Calculated properties

[DFT-HSE06] cubic SrBaGe [F-43m, cubic]: volume = 40.7 Å^3/atom
[DFT-r2SCAN] Cd3SbBr2Cl [Pm]: volume = 37.6 Å^3/atom
[DFT-r2SCAN] cubic CoRhReSi [F-43m, cubic]: volume = 13.3 Å^3/atom
[MACE-MPA-0 (machine-learned potential)] trigonal VTi3C2Ge2 [P3m1, trigonal]: volume = 13.0 Å^3/atom
[DFT-HSE06] Sr2CdIn3 [Cm]: volume = 29.8 Å^3/atom
[r²SCAN+D3(BJ)-ATM] monoclinic SnZnCu2SeSTe2 [Cm, monoclinic]: volume = 24.6 Å^3/atom
[r²SCAN+SOC] tetragonal PbHgCu2S4 [I-42m, tetragonal], at 1 GPa: volume = 21.7 Å^3/atom
[DFT (LDA)] orthorhombic ordered PdGe0.5Si0.5 [Pmc21, orthorhombic]: volume = 15.0 Å^3/atom
[DFT-PBEsol] orthorhombic W2NbSi6 [C222, orthorhombic]: volume = 13.6 Å^3/atom
[DFT-r2SCAN] hexagonal cadmium monosulfide (CdS) [P63mc, hexagonal]: volume = 25.4 Å^3/atom [lab value: CdS (F-43m): volume 24.81 Å³/atom (diffraction)]
[N12] rhombohedral Y2ScP [R-3m, rhombohedral]: volume = 26.2 Å^3/atom
[DFT-PBEsol] tetragonal NiPt2Fe [P4/mmm, tetragonal]: volume = 13.2 Å^3/atom
[HSEsol] tetragonal Ni2NbTi3 [P4/mmm, tetragonal]: volume = 14.3 Å^3/atom
[DFT-r2SCAN] orthorhombic Fe2RuOsSr2Si4 [C222, orthorhombic] (remark: not the ground state): volume = 17.7 Å^3/atom
[DFT-PBEsol] orthorhombic tungsten silicide (WSi2) [Fmmm, orthorhombic]: volume = 13.4 Å^3/atom [lab value: WSi2 (I4/mmm): volume 13.48 Å³/atom (diffraction)]
[DFT-HSE06] monoclinic Zn3CdS3Te [Cm, monoclinic]: volume = 23.4 Å^3/atom
[HSE06+D3] cubic krypton (Kr) [Pm-3n, cubic]: volume = 58.3 Å^3/atom
[PET-OMat-S (machine-learned potential)] hexagonal aluminum(III) oxide (Al2O3) [P63/mmc, hexagonal], at 4 GPa: volume = 9.1 Å^3/atom [lab value: Al2O3 (R-3c) at ambient pressure: volume 8.47 Å³/atom (diffraction)]
[EAM (force field)] L21 AlCu2Ti, +3% uniaxial strain along [110]: volume = 14.6 Å^3/atom [lab value: unstrained AlCu2Ti (Fm-3m): volume 13.66 Å³/atom (diffraction)]
[rVV10] triclinic ordered InSe2.5S0.5 [P1, triclinic], +2% uniaxial strain along [001]: volume = 29.0 Å^3/atom
[PET-MAD-S 1.6 (machine-learned potential)] LaY3Pd4O10 [Pm]: volume = 12.9 Å^3/atom
[MS-B86bl] tetragonal InZnTiHf [P4mm, tetragonal]: volume = 18.3 Å^3/atom
[r²SCAN+D3(BJ)] hexagonal KBrCl2 [P63/mmc, hexagonal]: volume = 38.9 Å^3/atom
[r²SCAN+SOC] hexagonal NbTiC2 [P-6m2, hexagonal]: volume = 12.6 Å^3/atom